trigonal CaInP (calcium indium phosphide) [P3m1] by PET-OMat-S (machine-learned potential) → volume per atom 26.4 Å^3/atom
hexagonal PbTe (lead telluride) [P63/mmc] by LDA → volume per atom 32.7 Å^3/atom; vs experiment: PbTe (Fm-3m): volume = 33.73 Å³/atom (diffraction)
tetragonal intermetallic Ti2VCu [P42/mmc] by r2SCAN → volume per atom 14.4 Å^3/atom
tetragonal AuInAt4 [I-4] by PET-MAD-S 1.6 (machine-learned potential) → volume per atom 42.4 Å^3/atom
TeSe2 [R-3m], +1% biaxial strain in the (0001) plane by rev-vdW-DF2 → volume per atom 28.4 Å^3/atom
trigonal CuAsS [P-3m1], (10-10) plane strained biaxially by -1.6% by PBEsol → volume per atom 18.5 Å^3/atom; vs experiment: unstrained CuAsS (Pnma): volume = 19.35 Å³/atom (298 K, diffraction)
tetragonal Li3SbSe4 [I-42m] by PET-MAD-S 1.6 (machine-learned potential) → volume per atom 25.2 Å^3/atom
orthorhombic MgCd2Te3 (magnesium cadmium telluride) [Cmc21], uniaxial strain ∥ [001]: -0.75% by TM → volume per atom 33.9 Å^3/atom